Simulation summary

[WC] delta-TiN, +1% strain applied along the [001] axis: theoretical energy gap = 0.00 eV [expt.: unstrained TiN (rock-salt (B1), Fm-3m): band gap 0 eV (a metal, no gap)]
[LDA (VWN)] NaGaSSe, sheet: theoretical energy gap = 0.00 eV
[r2SCAN+rVV10] MoO3 (#63), +2.4% strain applied along the [001] axis: theoretical energy gap = 0.29 eV [expt.: unstrained MoO3 (orthorhombic alpha-MoO3, Pnma): band gap 3.2 eV]
[DFT-PBE] HfNb3O8 (#71), (010) plane strained biaxially by +3.6%, remaining dimensions unchanged: theoretical energy gap = 0.00 eV